DFT results

* TaCoCu$_{4}$ [F$\bar{4}$3m]: MACE-MPA-0 (machine-learned potential) bulk modulus 194 GPa
* Al$_{3}$In$_{2}$As$_{2}$Sb$_{3}$ [Cm]: PBEsol computed bandgap 0.55 eV
* Rb2UBr6 [Fm-3m], +3% biaxial strain in the (001) plane: r2SCAN mean atomic volume 37.9 Å3/atom
* HfCr4Al3 [P4/mmm]: PET-OMat-S (machine-learned potential) modulus of rigidity (Hill average) 66.64 GPa, aggregate Young's modulus Y (VRH) 166.9 GPa, c$_{11}$ 166.4 GPa, c$_{12}$ 104.8 GPa, c$_{13}$ 71.77 GPa, c$_{33}$ 180.8 GPa
* Co$_{2}$In$_{3}$ [P$\bar{3}$m1]: PET-OMat-S (machine-learned potential) mean atomic volume 17.9 Å3/atom
* GeSi4C5 [Cm]: WC computed lowest direct band-gap energy E$_{dir}$ 1.940 eV
* L12 Fe$_{3}$Ge, ε = +2% along [001], all other strain components zero: LDA orbital part of the moment on the most strongly magnetic element 0.078 μB, strain-induced change in total energy 1.853 meV per atom, σ (uniaxial, tension positive) 4.902 GPa
* ZrMnPt$_{2}$ [P4/mmm]: PBEsol (remark: without LO-TO splitting) highest optical phonon frequency at Γ 233 cm⁻¹
* Sc$_{4}$FePd [P4/mmm]: PET-OMat-S (machine-learned potential) (remark: without LO-TO splitting) highest optical phonon frequency at Γ 276 cm⁻¹
* MnFe8Pt2Ni [Pmm2]: HSE12 net magnetization 2.50 Bohr magnetons per atom
* Fe$_{3}$Sn$_{4}$ [C2/m]: r2SCAN heat of formation 0.11 eV atom⁻¹
* CrMn$_{2}$I$_{6}$ [C2/m], +1% (001) biaxial strain: HSE06 computed bandgap 1.99 eV
* MoW5Ir4Ni2 [Cm], -1.2% biaxial strain in the (001) plane: r2SCAN near-Fermi-level density of states (DOS, window half-width ≈ 0.4 eV) 0.697 states/eV per atom, strain-induced change in total energy 5.675 meV per atom, direction-averaged in-plane stress σ$_{ip}$ (positive for tension) -5.361 GPa
* Ag2Li2RhO4 [C2/m]: PBEsol+DMFT computed bandgap 0.00 eV
* Ga$_{2}$In$_{4}$P$_{5}$As [P3m1]: PET-OMAD-S (machine-learned potential) mean atomic volume 24.1 Å3/atom
* Pt10CuNi [P2/m]: mBEEF near-Fermi-level density of states (DOS, window half-width ≈ 0.4 eV) 0.952 states/eV per atom, electron spin polarization in an energy window around E$_{F}$ -5.58 %, maximum local spin moment 1.134 μB
* FeInO$_{4}$ [I4$_{1}$md], lattice fixed to that of FeAlO$_{4}$: PBEsol net magnetization 0.00 Bohr magnetons per atom
* Heusler Ni$_{2}$CuSn, under uniaxial strain of +1.5% in the [001] direction: LAK mean atomic volume 13.7 Å3/atom [measured: unstrained Ni2CuSn (Fm-3m): volume = 13.05 Å³/atom (diffraction)]
* CrNi$_{4}$Au$_{3}$ [I4/mmm], lattice fixed to that of CrPt$_{4}$Au$_{3}$: r2SCAN near-Fermi-level density of states (DOS, window half-width ≈ 0.2 eV) 1.038 states/eV per atom, electron spin polarization in an energy window around E$_{F}$ -45.28 %, maximum local spin moment 3.671 μB
* InAl2P2Sb [Cm]: mBEEF (remark: doubtful: it includes the strain energy of another functional's geometry) heat of formation -0.45 eV atom⁻¹
* FeCuSbAsSe$_{6}$ [R3]: r2SCAN near-Fermi-level density of states (DOS, window half-width ≈ 0.2 eV) 0.440 states/eV per atom, electron spin polarization in an energy window around E$_{F}$ 0.19 %, maximum local spin moment 1.686 μB
* LiScPdGe [P$\bar{4}$3m]: PET-OMat-S (machine-learned potential) bulk modulus 84 GPa
* BaRuPF [P4/nmm], +2% uniaxial strain along [100], other dimensions held: PBEsol+DMFT largest screened d-shell local moment in the paramagnetic phase 0.092 μB, largest instantaneous d-electron local moment 1.425 μB, mass enhancement m*/m 1.098
* Si3C2Ge [Cm], -1.5% biaxial strain in the (001) plane: LDA mean atomic volume 12.6 Å3/atom